DFT results

With rev-vdW-DF2, we obtain for ScGeSbTe$_4$ in R3m a mean atomic volume of 30.0 Å³ per atom.
Calculations on Mn$_4$NbTi$_3$ in Fmmm with GGA-PBEsol yield a mean atomic volume of 13.0 Å³ per atom.
With HSE, we obtain for Na2CO3 in P63/mmc a mean atomic volume of 12.3 Å³ per atom. Measurements on Na2CO3 (C2/m) find a volume of 11.56 Å³/atom (295 K, diffraction).
With r²SCAN, we obtain for Mo$_2$Zr$_3$HfSi$_4$ in Immm a mean atomic volume of 17.0 Å³ per atom.
Calculations on Zn$_6$MgS$_6$Se in R3m ((0001) plane strained biaxially by -2%) with r²SCAN yield a mean atomic volume of 19.8 Å³ per atom.
Calculations on ZrTe$_2$O$_6$ in P$\bar{3}$m1 with rev-vdW-DF2 yield a mean atomic volume of 17.0 Å³ per atom.
Calculations on RuPbO$_3$ in P2$_1$/m with GGA-PBEsol yield a mean atomic volume of 13.1 Å³ per atom.
With rev-vdW-DF2, we obtain for SAsF$_3$ in Pnma (remark: doubtful: it relaxed to a cell whose proportions differ from the given one's by over 8%) a mean atomic volume of 21.1 Å³ per atom.